First-principles data

r²SCAN+rVV10 run on Te2Se (space group P6_3mc), uniaxial [0001] strain of +1.5% finished: calculated smallest valence-to-conduction band gap at the same k-point = 0.678 eV
TASK run on C4O2Se4 (space group P21/c), on the lattice of C4O2S4 finished: calculated smallest valence-to-conduction band gap at the same k-point = 3.070 eV
r²SCANh run on ScSiSe3 (space group R-3), under biaxial strain of +1.5% in the (0001) plane finished: calculated smallest valence-to-conduction band gap at the same k-point = 2.221 eV
optPBE-vdW run on Ag4HgGe2S7 (space group Cc) finished: calculated smallest valence-to-conduction band gap at the same k-point = 0.658 eV
GW (G₀W₀@r²SCAN) run on HgAl2O4 (space group P-42m) finished: calculated smallest valence-to-conduction band gap at the same k-point = 3.648 eV
N12-SX run on In5GaSe6 (space group Cm) finished: calculated smallest valence-to-conduction band gap at the same k-point = 1.315 eV
BLYP run on SnPb2STe2 (space group Imm2) finished: calculated smallest valence-to-conduction band gap at the same k-point = 0.374 eV
HISS run on TlCu3Se2 (space group C2/m) finished: calculated smallest valence-to-conduction band gap at the same k-point = 1.170 eV
HSEsol run on rock-salt cadmium selenide (remark: doubtful) finished: calculated smallest valence-to-conduction band gap at the same k-point = 1.907 eV [experiment: CdSe (hexagonal, P63mc): band gap 1.75 eV]
PBEsol0 run on C4O6 (space group P2_1/c) finished: calculated smallest valence-to-conduction band gap at the same k-point = 5.611 eV
HSE06+D3(BJ) run on InSbSe2Te (space group P3m1) finished: calculated smallest valence-to-conduction band gap at the same k-point = 0.779 eV
PBEsol run on BaZrN2 (space group P4/nmm), +1.5% uniaxial strain along [001] finished: calculated smallest valence-to-conduction band gap at the same k-point = 0.974 eV [experiment: unstrained BaZrN2 (P4/nmm): smallest direct gap 1.99 eV (298 K, diffuse reflectance)]
PBEsol run on CuAgCdGeSe2Te2 (space group P1) (remark: doubtful: the gap is so narrow that the bands may be crossed or inverted) finished: calculated smallest valence-to-conduction band gap at the same k-point = 0.026 eV
HSE06@PBE run on BaAl2ZrO6 (space group R32) finished: calculated smallest valence-to-conduction band gap at the same k-point = 5.021 eV
LDA run on C12H12O4 (space group C2/m), 3 GPa finished: calculated smallest valence-to-conduction band gap at the same k-point = 3.932 eV
HSE06 run on chalcopyrite cadmium silicon arsenide, uniaxial [001] strain of +1% finished: calculated smallest valence-to-conduction band gap at the same k-point = 1.479 eV, hole effective mass (harmonic mean over directions) = 0.184 m₀, strain energy per atom = 0.360 meV atom⁻¹, uniaxial normal stress (compression negative) = 0.545 GPa [experiment: unstrained CdSiAs2 (I-42d): band gap 1.6 eV]